First-principles data

1. Bi2RuFeO6 in R3, No. 146, (0001)-plane biaxial strain: -1.5%: PBEsol strain perpendicular to the (0001) plane 2.973 %
2. NiTa2O6 in P42/mnm, spins alternating (001) planes: PBEsol+U average volume per atom 11.2 Å³ per atom [experimental value: NiTa2O6 (P42/mnm): volume 11.33 Å³/atom (diffraction)]
3. monoclinic Ga2S3 in Cc: HSE06@PBE calculated direct gap Eg,dir 2.718 eV [experimental value: band gap 3.2 eV]
4. Hf2V3Ge in P63/mmc: PBE max. atomic spin moment ms 0.000 μ_B
5. V2S5 in Cmmm, at 1.5 GPa: PBE distance from S to its farthest first-shell neighbor 2.417 Å, relative volume change -1.998 %
6. ScIn2AlO6 in R3, No. 146: PBEsol calculated Eg 2.62 eV
7. Ga5AlN5P in Cm, No. 8, +1% [010] uniaxial strain, lateral dimensions fixed: PBE strain-induced change in total energy 1.053 meV/atom, σ_uniaxial (tensile > 0) 2.723 GPa
8. ZrTi5N6 in C2/m, No. 12: PBE minimum first-shell distance around N 2.097 Å, distance from N to its farthest first-shell neighbor 2.224 Å